Simulation summary

formula; symmetry; system; functional; remark; result; expt.
RuNiSi₂; -; slab model of the (110) surface, thickness ≈ 8 Å, Ir substituted for the outermost Ru; r²SCAN+rVV10; -; WF 5.07 eV; -
α-Rh₂As; -; Sb_As, substituted fraction x = 1/8; r²SCAN+rVV10; -; N(E) within ~0.4 eV of EF 0.378 states/eV per atom; -
GaAl₅As₆; C2/m; (100) surface, 20.0-Å-thick slab; LDA; doubtful: it includes the strain energy of another functional's geometry; specific surface energy 0.79 J/m²; -
InGaNAs; R3m; In_Ga×, 28-atom host supercell; PBE+D3; -; N(E) within ~0.4 eV of EF 0.295 states/eV per atom; -
scheelite-type AgReO₄; -; -; r2SCAN; -; cell volume per atom 13.9 Å³/atom; volume 14.18 Å³/atom (297 K, diffraction)
PdAg₃; I4/mmm; (100) surface, 4.1-Å-thick slab; LDA; -; WF 5.07 eV; -
W₂GeSiO₈; Pmmm; v_W× (site 2 of 2), 36-atom host supercell; PBE; -; "average nearest-neighbor outward relaxation at the defect site 0.079 Å; maximum displacement of a host atom from its unrelaxed position 0.233 Å"; -
delafossite CuInO₂; -; -; revPBE; -; theoretical band gap 0.43 eV; -
SnO2; P3221; (0001) surface, 8.5 Å film; PBE; -; electron affinity χ 5.76 eV; SnO2 (P42/mnm): electron affinity 4.8 eV
InGa4P5; Cm; (010) surface, 7.8 Å film; r2SCAN; -; specific surface energy 0.83 J/m²; -
HfSi; -; slab model of the (100) surface, thickness ≈ 14 Å, Ti substituted for the outermost Hf; r2SCAN; -; WF 3.04 eV; -
scheelite-type SrMoO4; I41/a; neutral O interstitial, 24-atom cell; r2SCAN; -; maximum displacement of a host atom from its unrelaxed position 0.606 Å; -